Nb4O5 [P42/nmc], +2.4% (100) biaxial strain, out-of-plane dimension fixed / r²SCAN / reflectance at 589 nm: 44.69 % / real part of the complex refractive index at 589 nm: 4.346 / k at 589 nm: 1.689 / real part of the complex refractive index at 193 nm: 1.955 / k at 193 nm: 1.212
LaSnSbO6 [P-31m] / LAK (remark: doubtful: it includes the strain energy of another functional's geometry) / formation energy per atom: -2.46 eV/atom
Ti2Ag2CoCuAl2 [P-4m2] / LDA / net spin moment: 0.00 μB per atom
Ti3VMoN5 [R3m] / MACE-MPA-0 (machine-learned potential) / volume: 9.5 Å3/atom
ordered Cd0.5Zn0.5Te [Pmm2] / HSE / density ρ: 5.607 g/cm³ / mean nearest-neighbour (NN) spacing: 2.717 Å
TaTiPt10 [Pmmm] / WC / electronic DOS in a window of about ±0.4 eV centered on the Fermi energy: 0.752 states/eV per atom
Nd2Zr2O7 [C2/m], lattice parameters set to Gd2Zr2O7 values / HSE / largest local magnetic moment (spin contribution): 2.819 μ_B [observed: Nd2Zr2O7 (Fd-3m): ordered moment = 1.15 μB (for Nd, with smaller moments found in single crystals, at a very low temperature, by neutron diffraction, on a polycrystal)]
In6NSb2PAs2 [Cm], -1.2% biaxial strain in the (001) plane / GGA-PBEsol / volume: 26.7 Å3/atom
Al3NiRh [P3m1] / r²SCAN / electronic DOS in a window of about ±0.2 eV centered on the Fermi energy: 0.380 states/eV per atom / G_VRH: 80.30 GPa / isotropic Young's modulus in the Voigt–Reuss–Hill (VRH) scheme: 204.6 GPa / stiffness matrix element C11: 244.4 GPa / stiffness matrix element C12: 102.8 GPa / stiffness matrix element C13: 90.55 GPa
PbSi5Se8 [C2/m] / rVV10 / formation energy per atom: -0.07 eV/atom
Pd3Fe [P63/mmc] / PET-OMat-S (machine-learned potential) / bulk modulus K: 147 GPa [observed: Pd3Fe (atomically ordered cubic (Cu3Au type), Pm-3m): bulk modulus = 188 GPa (single crystal, high-pressure single-crystal neutron diffraction)]
lakargiite (CaZrO3) / HSE / longest Zr bond length in the first coordination shell: 2.100 Å
La3Y2ScO9 [P3m1] / r²SCAN / formation energy per atom: -3.72 eV/atom
Ti3MoAl2 [Cmmm], -3% biaxial strain in the (100) plane / r²SCAN / longest Mo bond length in the first coordination shell: 2.732 Å / strain component in the direction normal to (100): 1.836 %
In2B2NAs3 [Amm2], at 3 GPa / r²SCAN / lattice parameter a: 2.740 Å / cell length b: 7.240 Å / lattice parameter c: 13.78 Å / density ρ: 5.952 g/cm³ / mean nearest-neighbour (NN) spacing: 2.027 Å / minimum first-shell distance around N: 1.491 Å
Na2SrSe2 [P-3m1], under biaxial strain of -1% in the (11-20) plane / HSE / CBM effective mass: 0.24 m₀
B20 FeSi, under biaxial strain of -4.5% in the (110) plane / r²SCAN (remark: doubtful: the gap is so narrow that the bands may be crossed or inverted) / calculated VBM–CBM gap: 0.14 eV [observed: unstrained FeSi (B20 cubic chiral, P213): band gap = 0.06 eV (single crystal, electrical resistivity)]
Sn2Cd3SeTe4 [Cm] / v2-sregTM / CBM effective mass: 0.80 m₀
2H-NbS2 [P63/mmc], +2% uniaxial strain along [11-20], other dimensions held / rMGGAC / electronic DOS in a window of about ±0.2 eV centered on the Fermi energy: 0.930 states/eV per atom
Ti4CuAl [P4/mmm], under biaxial strain of -0.75% in the (110) plane / GGA-PBEsol / volume: 15.4 Å3/atom
Co5Pd [P4/mmm], under biaxial strain of +3% in the (110) plane / SevenNet-l3i5 (machine-learned potential) / elastic strain energy: 10.10 meV atom⁻¹ / ⟨σ∥⟩ (tension positive): 4.174 GPa
YNi4InAl2 [R-3m] / vdW-DF2 / volume: 17.3 Å3/atom
Ag [Fm-3m] / MS-B86bl / volume: 17.2 Å3/atom [observed: volume = 16.87 Å³/atom (diffraction)]
C12H6N2O2S [P21/c], under 6 GPa pressure / rVV10 (remark: doubtful: the cell isn't fully relaxed) / CBM effective mass: 3.22 m₀